Calculations on Pt substituting for Pd (next to 4 Au and 8 Pd) in Pd5Au2Cu in I4/mmm (1 in 20) with HSE06 yield an average DOS within approximately ±0.4 eV of the Fermi level of 0.555 states/eV per atom.
With PBEsol, we obtain for a (100) surface slab of ZrTiAg (thickness t ≈ 9 Å) a workfunction of 3.55 eV.
With r²SCAN+SOC, we obtain for Sr_La in La2IrIn8 in #65 (1/6 substitution) an average DOS within approximately ±0.4 eV of the Fermi level of 0.388 states/eV per atom.
With LDA+U, we obtain for Br_Te (6-fold site) in Te4O9 in #148 (1/8 substitution) a total magnetic moment per cell of 0.919 μ_B and a maximum site-projected spin moment of 0.093 μ_B.
With r²SCAN, we obtain for Co substituting for Cu in AuCu3 in P63/mmc (1 in 18) a lattice parameter a of 5.282 Å, a unit-cell parameter c of 4.321 Å, an avg. dopant–NN distance (12 neighbors) of 2.640 Å and a volumetric strain based on volume per atom of 0.167 %.
Calculations on As_Ge (next to 4 Pt) in Ti4Pt3NiGe4 in #38 (1/8 substitution) with HSE06 (remark: doubtful: it includes the strain energy of another functional's geometry) yield a ΔE_sub of 0.57 eV.
With PET-OMAD-S (machine-learned potential), we obtain for Ge_Al (site 2 of 2) in Sc2InAl3N6 in #164 (1/12 substitution) a ΔE_sub of 2.94 eV.
Calculations on Ca_Pt^0 in CaPt4P2 in #136 (28 atoms per supercell, pure elements as reference) with HSE06 (remark: doubtful: it includes the strain energy of another functional's geometry) yield an E_f of -0.78 eV.
Calculations on the (100) surface of KPdH in Cmcm (8.2 Å film) with MACE-MPA-0 (machine-learned potential) yield a γ_surf of 0.32 J/m^2.
Calculations on Rb2VCl4Br2 (101) in #139 (11.5 Å thick film) with PBEsol yield a γ_surf of 0.07 J/m^2.
With sX-LDA, we obtain for ZrW2Cr3N6 in #149 a net spin moment of 0.53 μB per atom.
With r²SCAN, we obtain for Pb5STe4 (100) in #12 (12.9 Å thick film) an EA of 3.91 eV.
With r²SCAN, we obtain for VNiGe (001) in #11 (6.7 Å thick film) a workfunction of 4.65 eV.
Calculations on Pb_Rh in ScZnRhO4 in #74 (1/4 substitution) with r²SCAN yield a ΔE_sub of 1.15 eV.
With PET-OMat-S (machine-learned potential), we obtain for V_Te^0 (site 3 of 4) in MgCd7Te8 in #42 (32 atoms per supercell, pure elements as reference) an E_f of 2.49 eV.
With PBEsol, we obtain for CaZn4Al2 (101) in #139 (4.1 Å thick film) a calculated bandgap energy of 0.00 eV.
Calculations on the (0001) surface of Mn3Ni in P63/mmc (5.9 Å film) with PBEsol (remark: doubtful) yield an average DOS within approximately ±0.2 eV of the Fermi level of 1.145 states/eV per atom, a spin polarization around the Fermi energy of -26.45 % and a maximum site-projected spin moment of 0.895 μ_B.
Calculations on a two-dimensional crystal of MgBi2F12 in #2 (2-layer) with HSE12s yield a calculated minimum direct band gap of 5.385 eV.
Calculations on Pd2CuAl (100) in #139 (10.0 Å thick film) with HSE06 yield a calculated bandgap energy of 0.00 eV.
With PBEsol, we obtain for V_P^0 (next to 4 In) in In3GaP3As in #38 (simulation box of 32 atoms) (remark: doubtful) a total magnetic moment per cell of 0.220 μ_B and a maximum site-projected spin moment of 0.021 μ_B.
With Stillinger-Weber (force field), we obtain for Cd2Hg3SeTe4 in C2 a bulk modulus B of 44 GPa.
With r²SCAN+rVV10, we obtain for Al_Ni in MgNiSi in #129 (1/8 substitution) (remark: doubtful) a ΔE_sub of 0.76 eV.
With HSE06, we obtain for V_F^0 (site 3 of 3) in AgRhF5 in #15 (28 atoms per supercell, pure elements as reference) (remark: doubtful: it includes the strain energy of another functional's geometry) an E_f of 2.48 eV.
Calculations on Pd2Zn5 (100) in #127 (8.7 Å thick film) with r²SCAN yield a γ_surf of 1.23 J/m^2.
With HSE12s, we obtain for Ti_Rh^0 (site 1 of 2) in Ti2FeRh2CuAl2 in #115 (simulation box of 32 atoms) an average DOS within approximately ±0.4 eV of the Fermi level of 0.396 states/eV per atom, a spin polarization around the Fermi energy of 18.41 %, a total magnetic moment per cell of 10.26 μ_B and a maximum site-projected spin moment of 2.812 μ_B.
Calculations on MgHgSe2 in #31 with HSE06 yield a calculated bandgap energy of 1.34 eV.
With r²SCAN, we obtain for MoPt2-type WPt2 a lattice parameter a of 2.776 Å, a lattice parameter b of 3.951 Å and a unit-cell parameter c of 8.301 Å.
With TASK, we obtain for Ir_Sc in monoclinic wolframite ScNbO4 (1/8 substitution) a calculated widest band gap in the vicinity of the Fermi level of 2.105 eV and a calculated energy of the lowest unoccupied state relative to the highest occupied state of 2.105 eV. When undoped ScNbO4 (monoclinic wolframite-type, P2/c) is measured, the band gap is 4.8 eV (powder, UV-vis diffuse reflectance).
Calculations on HfCu2In (110) in #225 (6.7 Å thick film) with HSE06 yield an average DOS within approximately ±0.2 eV of the Fermi level of 0.526 states/eV per atom.
Calculations on FeCoAl in #156 with AM05 yield an average DOS within approximately ±0.4 eV of the Fermi level of 0.799 states/eV per atom, a spin polarization around the Fermi energy of -11.98 % and a maximum site-projected spin moment of 2.587 μ_B.
Calculations on ZrPdIn2 in #123 with r²SCAN yield a volume of 19.7 Å³ per atom.
With r²SCAN+D3(BJ)-ATM, we obtain for CsCl-type CaPd an average DOS within approximately ±0.2 eV of the Fermi level of 0.352 states/eV per atom.